{"compound": "CrFe2CoNi8", "space_group": "P4/mmm, no. 123", "method": "revPBE", "density of states N(E) averaged over approximately EF ± 0.4 eV [states/eV per atom]": 1.008, "spin polarization ratio near the Fermi energy [%]": -14.13, "maximum atom-resolved spin moment [μ_B]": 2.928}
{"compound": "Ta2W2Ge3Si5", "space_group": "Pm", "system": "+1.2% uniaxial strain along [001]", "method": "BLYP", "density of states N(E) averaged over approximately EF ± 0.4 eV [states/eV per atom]": 0.267}
{"compound": "Pb3ZrNb2O9", "space_group": "Pmm2, no. 25", "method": "vdW-DF", "density of states N(E) averaged over approximately EF ± 0.4 eV [states/eV per atom]": 0.263}
{"compound": "TiZrMo4N6", "space_group": "P3m1, no. 156", "method": "WC", "density of states N(E) averaged over approximately EF ± 0.4 eV [states/eV per atom]": 0.410}
{"compound": "TiNb4VN6", "space_group": "P3m1, no. 156", "method": "DFT (PBE)", "density of states N(E) averaged over approximately EF ± 0.4 eV [states/eV per atom]": 0.539}
{"compound": "CuAlCr4S8", "space_group": "F-43m, no. 216", "system": "P = 12 GPa", "method": "DFT (PBEsol)", "density of states N(E) averaged over approximately EF ± 0.4 eV [states/eV per atom]": 0.253, "spin polarization ratio near the Fermi energy [%]": 21.73, "maximum atom-resolved spin moment [μ_B]": 2.556, "experiment": "CuAlCr4S8 (F-43m) at ambient pressure: ordered moment = 2.2 μB (for Cr, 2 K, powder neutron diffraction)"}
{"compound": "HfWTi2O8", "space_group": "Pmm2, no. 25", "system": "+0.75% isotropic strain within the (001) plane", "method": "DFT (PBEsol)", "density of states N(E) averaged over approximately EF ± 0.4 eV [states/eV per atom]": 0.144, "strain-induced change in total energy [meV atom⁻¹]": 1.001, "avg. in-plane stress (+ = tension) [GPa]": 1.260}
{"compound": "MgIr6Ga6", "space_group": "P6/mmm", "method": "DFT (PBEsol)", "density of states N(E) averaged over approximately EF ± 0.4 eV [states/eV per atom]": 0.629}
{"compound": "CoCu9Al2", "space_group": "P-3m1", "system": "at 2.5 GPa", "method": "LDA (VWN)", "density of states N(E) averaged over approximately EF ± 0.4 eV [states/eV per atom]": 0.494, "spin polarization ratio near the Fermi energy [%]": -33.41, "maximum atom-resolved spin moment [μ_B]": 1.236}
{"compound": "Ti2NbW3Al10", "space_group": "P4mm, no. 99", "method": "DFT-LDA", "density of states N(E) averaged over approximately EF ± 0.4 eV [states/eV per atom]": 0.504}
{"compound": "Cr5Te8", "space_group": "C2/m, no. 12", "system": "under biaxial strain of +2% in the (001) plane, other dimensions fixed", "method": "DFT-LDA", "density of states N(E) averaged over approximately EF ± 0.4 eV [states/eV per atom]": 0.477, "spin polarization ratio near the Fermi energy [%]": 17.56, "maximum atom-resolved spin moment [μ_B]": 2.675, "strain-induced change in total energy [meV atom⁻¹]": 7.241, "avg. in-plane stress (+ = tension) [GPa]": 2.475}
{"compound": "CdGeAs2", "space_group": "Amm2, no. 38", "system": "-1% isotropic strain within the (001) plane", "method": "DFT (PBE)", "density of states N(E) averaged over approximately EF ± 0.4 eV [states/eV per atom]": 0.280, "strain-induced change in total energy [meV atom⁻¹]": 0.995, "avg. in-plane stress (+ = tension) [GPa]": -0.567}
{"compound": "CrRe2O9", "space_group": "P4/mmm", "method": "DFT (PBEsol)", "density of states N(E) averaged over approximately EF ± 0.4 eV [states/eV per atom]": 0.238}
{"compound": "InB5N6", "space_group": "P-6m2, no. 187", "method": "DFT (PBE)", "remark": "doubtful", "density of states N(E) averaged over approximately EF ± 0.4 eV [states/eV per atom]": 0.072}
{"compound": "PdCo", "space_group": "P-3m1, no. 164", "system": "-2% isotropic strain within the (0001) plane", "method": "DFT (PBE)", "remark": "not the ground state; doubtful: the average over energy may be far from the value at the Fermi level itself, and can even change the other way", "density of states N(E) averaged over approximately EF ± 0.4 eV [states/eV per atom]": 1.026}
{"compound": "WTiV2O8", "space_group": "Pm, no. 6", "system": "shear strain of +5.4% between the [010] and [001] directions", "method": "DFT (PBE)", "density of states N(E) averaged over approximately EF ± 0.4 eV [states/eV per atom]": 0.387, "spin polarization ratio near the Fermi energy [%]": 69.64, "maximum atom-resolved spin moment [μ_B]": 1.544, "strain-induced change in total energy [meV atom⁻¹]": 10.16, "σ_shear [GPa]": 5.613}